DFT results

* Mg2RuGa3 (R-3m, No. 166): HSE06 cell volume per atom 16.5 Å³/atom
* AuSn (P21/m): MACE-MPA-0 (machine-learned potential) cell volume per atom 22.9 Å³/atom [observed: AuSn (P63/mmc): volume 22.35 Å³/atom (diffraction)]
* α-SnS (Pnma), +1% uniaxial strain along [001]: optPBE-vdW cell volume per atom 26.3 Å³/atom [observed: unstrained SnS (Pnma): volume 24.31 Å³/atom (diffraction)]
* Al2GeS (I-42d, No. 122), under biaxial strain of -1% in the (110) plane: SevenNet-l3i5 (machine-learned potential) cell volume per atom 22.6 Å³/atom
* HfNi5 (Cmmm, No. 65), under biaxial strain of +3% in the (100) plane: r²SCAN cell volume per atom 12.2 Å³/atom
* BaSrPdPtH8 (Cm, No. 8): MACE-MPA-0 (machine-learned potential) cell volume per atom 13.8 Å³/atom
* TaNb3Pd4 (I4/mmm, No. 139): GGA-PBEsol cell volume per atom 15.8 Å³/atom
* TiZn (P4/mmm, No. 123): r²SCAN+SOC cell volume per atom 15.2 Å³/atom
* wurtzite-derived Zn3MoN4, under biaxial strain of -1% in the (001) plane: r²SCAN+SOC cell volume per atom 11.9 Å³/atom [observed: unstrained Zn3MoN4 (Pmn21): volume 12.33 Å³/atom (295 K, diffraction)]
* PtRh (R-3m, No. 166): r²SCAN cell volume per atom 14.5 Å³/atom
* Ba2PbF6 (Immm, No. 71), under biaxial strain of +0.8% in the (010) plane: SevenNet-l3i5+D3(BJ) (machine-learned potential) cell volume per atom 19.5 Å³/atom
* ScMoN3 (Ama2, No. 40): r²SCAN cell volume per atom 13.1 Å³/atom
* In2Ga2NAs3 (P3m1, No. 156): LDA cell volume per atom 21.9 Å³/atom
* ZrPtZnIn (Imm2, No. 44): HSEsol cell volume per atom 17.4 Å³/atom
* CsNaPdH2 (I4mm), +1.5% biaxial strain in the (001) plane: r²SCAN cell volume per atom 23.0 Å³/atom
* Ta4MnCo (I422): GGA-PBEsol cell volume per atom 15.3 Å³/atom
* Li2SiO3 (lithium metasilicate) (Cc, No. 9): SevenNet-l3i5 (machine-learned potential) cell volume per atom 10.2 Å³/atom [observed: Li2SiO3 (Cmc21): volume 9.84 Å³/atom (diffraction)]
* NbAu (Pmma): r²SCAN+rVV10 cell volume per atom 17.1 Å³/atom
* TiMo2Ga9 (Fmmm): r²SCAN+rVV10 cell volume per atom 14.9 Å³/atom
* CdZn2SeTe2 (P2, No. 3): GGA-PBEsol cell volume per atom 25.0 Å³/atom
* CsKNa2Te2 (P-3m1): GGA-PBEsol cell volume per atom 36.4 Å³/atom
* In2Al3AsBi4 (R3m, No. 160): r²SCAN+SOC cell volume per atom 32.7 Å³/atom
* HfSnSe2Te2 (C2/m, No. 12): rVV10 cell volume per atom 29.2 Å³/atom
* B2 TiRu (Pm-3m): SevenNet-l3i5 (machine-learned potential) cell volume per atom 14.7 Å³/atom [observed: volume 14.42 Å³/atom (diffraction)]
* SnSi7 (Pmm2, No. 25), at 1 gigapascals: LAK cell volume per atom 21.9 Å³/atom
* Pt2SOTe2 (Cm, No. 8): r²SCAN+rVV10 cell volume per atom 18.7 Å³/atom
* B1 strontium oxide: r²SCAN+D3(BJ) cell volume per atom 17.0 Å³/atom [observed: volume 17.01 Å³/atom (diffraction)]
* Sc3SiC (Pm-3m, No. 221): HSE06 cell volume per atom 17.2 Å³/atom
* MgCdSSe (Pmm2, No. 25), at 0.5 gigapascals: AM05 cell volume per atom 25.3 Å³/atom
* BaZnO2 (P3121), -2% uniaxial strain along [1-100]: r²SCAN cell volume per atom 16.7 Å³/atom [observed: unstrained BaZnO2 (P3121): volume 16.84 Å³/atom (diffraction)]
* TiHfO4 (I41/a, No. 88): PBEsol+SOC cell volume per atom 10.5 Å³/atom
* chalcopyrite CuTlSe2: PET-OMAD-S (machine-learned potential) cell volume per atom 25.1 Å³/atom [observed: volume 24.81 Å³/atom (diffraction)]